Calculated properties

Within DFT (PBEsol), PtNiSi2 (Pmn21) (remark: doubtful: it includes the strain energy of another functional's geometry) is found to have a formation energy of -0.61 eV/atom.

Within DFT (PBE), the (11-20) surface of KO3Cl phase II (R3m) (5.7 Å film) is found to have an electron affinity χ of 1.09 eV.

The neutral V(Cd) defect in CdZn5O6 (#156) (48-atom simulation cell) was studied in DFT (PBEsol) (remark: doubtful: the moment doesn't fit the electron count, so bands are partly filled on this k-mesh), where its total spin moment ms of the cell equals 1.594 Bohr magnetons and its maximum atom-resolved spin moment equals 0.431 Bohr magnetons.

Within DFT (PBEsol), V3MoO6 (#146) is found to have a lattice constant a of 4.756 Å, a lattice parameter c of 14.82 Å, a density ρ of 5.917 g/cc, an average nearest-neighbor distance of 1.949 Å and an average distance from V to its 6 nearest neighbors of 1.990 Å.

Within rigid-ion Morse (force field), the (11-20) MgZn2O3 surface (#156) (d_slab = 9.8 Å) is found to have a surface energy of 1.28 J/m^2.

LiO4I (#88) was studied in PBEsol+D3(BJ), where its calculated band-gap energy equals 1.78 eV.

the (0001) beta-tin nitride surface (d_slab = 8.6 Å) was studied in rev-vdW-DF2, where its electron affinity χ equals 5.87 eV.

Within DFT (PBE), the (11-20) surface of GeSiCSn (R3m) (9.4 Å film) is found to have an average nearest-neighbor distance of 2.070 Å, a film thickness (nucleus to nucleus) of 8.642 Å and a smallest interatomic separation of 1.772 Å.

Within PET-OMAD-S (machine-learned potential), Ba2Sn5Ge (#38) is found to have a VRH shear modulus G of 17.12 GPa, an isotropic Young's modulus in the Voigt–Reuss–Hill (VRH) scheme of 43.68 GPa, a highest Γ-point phonon frequency of the simulation cell of 150.5 cm-1, an excess enthalpy over a mechanical mixture of P63/mmc BaSn3 and P63/mmc BaGe3 of 17.59 meV/atom, a Voigt-Reuss-Hill Poisson ratio ν_VRH of 0.276 and a longitudinal wave velocity of the polycrystalline aggregate of 2.902 km s⁻¹.

The neutral V(Cr) defect (site 3 of 3) in chromium sesquisulfide (#148) (30-atom simulation cell) was studied in PBE0 (remark: doubtful: the moment doesn't fit the electron count, so bands are partly filled on this k-mesh), where its calculated widest DOS gap near the Fermi level EF equals 0.869 eV, its calculated gap between the highest occupied and lowest unoccupied levels equals 0.000 eV, its total spin moment ms of the cell equals 0.500 Bohr magnetons and its maximum atom-resolved spin moment equals 2.883 Bohr magnetons. Experiment gives undoped Cr2S3 (R-3) a band gap of 0.98 eV (powder, UV-Vis absorption).

Within LAK, the Cd(In) defect (site 2 of 2) in InGaAlN3 (#8) (on 1 of 6 sublattice sites) is found to have a total spin moment ms of the cell of 1 Bohr magnetons and a maximum atom-resolved spin moment of 0.214 Bohr magnetons.

the (11-20) Y2SSe2 surface (#187) (d_slab = 8.8 Å) was studied in DFT (PBE), where its average nearest-neighbor distance equals 2.696 Å, its film thickness (nucleus to nucleus) equals 7.166 Å and its smallest interatomic separation equals 2.506 Å.

Within RPBE, the (001) orthorhombic tantalum(V) nitride surface (d_slab = 10.2 Å) (remark: doubtful: it includes the strain energy of another functional's geometry) is found to have a surface energy of 1.46 J/m^2.

Within DFT (PBE), WMoC (#18) (remark: doubtful: it includes the strain energy of another functional's geometry) is found to have a formation energy of -0.13 eV/atom.

Within DFT (PBEsol), the neutral V(N) defect (site 5 of 6) in InAlN2 (#156) (36-atom simulation cell) is found to have an average outward displacement of the defect's nearest neighbors of 0.026 Å and a maximum change in position of a host atom of 0.351 Å.

L12 Ag3Au (#221) was studied in PET-MAD-S 1.6 (machine-learned potential), where its mean atomic volume equals 17.6 Å3/atom.